SrZn2 (Imma): calculated and measured properties

Volume. Calculations give 22.51 Å³/atom with DFT (PBEsol), 24.22 Å³/atom with DFT (PBE), 23.35 Å³/atom with the RPA on the volume (on r2SCAN's orbitals) and 23.33 Å³/atom with DFT (r2SCAN). Experiment gives 24.28 Å³/atom (diffraction).